{"compound": "ScInO3", "space_group": "P63/mmc, no. 194", "system": "at 3 GPa", "method": "optB88-vdW", "calculated smallest direct gap [eV]": 2.529}
{"compound": "zirconium disulfide (ZrS2)", "space_group": "Pa-3, no. 205", "method": "PBEsol", "remark": "doubtful: the gap is so narrow that the bands may be crossed or inverted", "calculated smallest direct gap [eV]": 0.364}
{"compound": "thallium(I) oxide (Tl2O)", "system": "freestanding sheet, biaxially strained in plane by -1.5%", "method": "PBE+SOC", "calculated smallest direct gap [eV]": 0.866}
{"compound": "GeSi3", "space_group": "Fmm2", "system": "+2% biaxial strain in the (100) plane", "method": "r2SCAN", "calculated smallest direct gap [eV]": 0.938}
{"compound": "WMoTe4", "space_group": "P-3m1", "method": "HSE06@PBE", "calculated smallest direct gap [eV]": 1.341}
{"compound": "InGaAl2N4", "space_group": "Cm, no. 8", "system": "[010] axis strained uniaxially by +1.2%", "method": "HSE06@PBE", "calculated smallest direct gap [eV]": 3.113}
{"compound": "cubic perovskite yttrium orthoaluminate", "space_group": "Pm-3m, no. 221", "method": "revTPSS", "calculated smallest direct gap [eV]": 3.490}
{"compound": "Na3VP2Cl2", "space_group": "Fmm2, no. 42", "method": "r2SCAN", "calculated smallest direct gap [eV]": 0.888}
{"compound": "inverse perovskite Ca3PbO", "method": "HSEsol", "calculated smallest direct gap [eV]": 0.320}
{"compound": "chalcopyrite copper gallium diselenide", "method": "LAK", "calculated smallest direct gap [eV]": 0.888, "experimental value": "band gap = 1.7 eV (experimental value quoted from Samanta)"}
{"compound": "indium oxide (In2O3)", "space_group": "P-3m1, no. 164", "method": "r2SCAN", "calculated smallest direct gap [eV]": 1.301, "experimental value": "In2O3 (Ia-3): band gap = 2.61 eV"}
{"compound": "Ba2SrTi3O9", "space_group": "P4mm, no. 99", "system": "+1.5% equibiaxial strain in (100), other strain components zero", "method": "AM05", "calculated smallest direct gap [eV]": 2.358}
{"compound": "KBiTe2", "space_group": "R-3m, no. 166", "method": "HSE06@PBE", "calculated smallest direct gap [eV]": 1.782}
{"compound": "hexagonal lanthanum chloride", "system": "-2.4% equibiaxial strain in (0001), other strain components zero", "method": "HSE06", "calculated smallest direct gap [eV]": 5.740, "experimental value": "unstrained LaCl3 (P63/m): optical gap = 6.53 eV (10 K, luminescence excitation spectrum)"}
{"compound": "ordered AlSe0.75S0.25", "space_group": "P3m1, no. 156", "method": "PBE+D3(BJ)", "calculated smallest direct gap [eV]": 2.239}
{"compound": "beta-gallium selenide", "system": "biaxially strained by -0.8% in the (0001) plane", "method": "PBE+D3(BJ)", "calculated smallest direct gap [eV]": 1.034, "experimental value": "unstrained GaSe (P63/mmc): smallest direct gap = 1.97 eV (powder, diffuse reflectance)"}
{"compound": "ordered Sn0.25Ge0.75Se", "space_group": "Pm, no. 6", "system": "shear strain of +1.12% between the [010] and [001] directions", "method": "HSE06@PBE", "calculated smallest direct gap [eV]": 1.308}
{"compound": "Cu4Sc3GaO8", "space_group": "P-3m1, no. 164", "method": "PBE+U", "calculated smallest direct gap [eV]": 1.927}
{"compound": "AgSbSeTe", "space_group": "P3m1, no. 156", "system": "biaxially strained by -2% in the (0001) plane", "method": "HSE06@PBE", "remark": "doubtful", "calculated smallest direct gap [eV]": 0.896}
{"compound": "GaScO3", "space_group": "R3c", "method": "HSE06", "calculated smallest direct gap [eV]": 5.260}
{"compound": "ordered Ge0.75Si0.25O2", "space_group": "P2/m, no. 10", "system": "biaxially strained by +2% in the (100) plane", "method": "HSE06@PBE", "calculated smallest direct gap [eV]": 3.872}
{"compound": "Na2CdSnSe4", "space_group": "C2/m, no. 12", "system": "biaxially strained by -2.25% in the (010) plane", "method": "optB86b-vdW", "calculated smallest direct gap [eV]": 0.489}
{"compound": "HfSSe", "space_group": "P3m1, no. 156", "method": "B3PW91", "calculated smallest direct gap [eV]": 2.810}
{"compound": "WMoS3Te", "space_group": "Imm2", "system": "-0.75% biaxial strain in the (010) plane", "method": "PBE+D3(BJ)", "calculated smallest direct gap [eV]": 0.606}
{"compound": "ordered InP0.75As0.25", "space_group": "Cm, no. 8", "system": "biaxially strained by +0.5% in the (001) plane", "method": "HSE06@PBE", "calculated smallest direct gap [eV]": 0.956}
{"compound": "ordered CdSe0.5Te0.5", "space_group": "P3m1, no. 156", "method": "PBEsol", "calculated smallest direct gap [eV]": 0.157}
{"compound": "Li5PS4Cl2", "space_group": "Amm2, no. 38", "system": "[010] axis strained uniaxially by +0.75%", "method": "TPSS", "calculated smallest direct gap [eV]": 3.090}
{"compound": "wurtzite GaSb", "space_group": "P63mc", "method": "HSE06@PBE", "calculated smallest direct gap [eV]": 0.672, "experimental value": "GaSb (P63mc): band gap = 0.84 eV (nanostructure, monochromated valence EELS onset)"}
{"compound": "barium oxide (BaO)", "space_group": "Fm-3m, no. 225", "system": "in the SrO lattice", "method": "PBE", "calculated smallest direct gap [eV]": 1.208, "experimental value": "unstrained BaO (NaCl type, Fm-3m): smallest direct gap = 3.98 eV (single crystal, 2 K, direct gap at X point)"}
{"compound": "anatase titanium dioxide", "space_group": "I41/amd, no. 141", "system": "+3% equibiaxial strain in (100), other strain components zero", "method": "HSE06", "calculated smallest direct gap [eV]": 3.832, "experimental value": "unstrained TiO2 (anatase, I41/amd): smallest direct gap = 3.5 eV"}
{"compound": "zinc-blende AlP", "space_group": "F-43m", "system": "+2.25% biaxial strain in the (001) plane", "method": "WC", "calculated smallest direct gap [eV]": 2.642, "experimental value": "unstrained AlP (F-43m): smallest direct gap = 3.56 eV (300 K)"}
{"compound": "germanium dioxide (GeO2)", "space_group": "P63/mmc, no. 194", "method": "LDA", "calculated smallest direct gap [eV]": 2.958, "experimental value": "GeO2 (rutile, P42/mnm): band gap = 4.68 eV (10 K, optical absorption)"}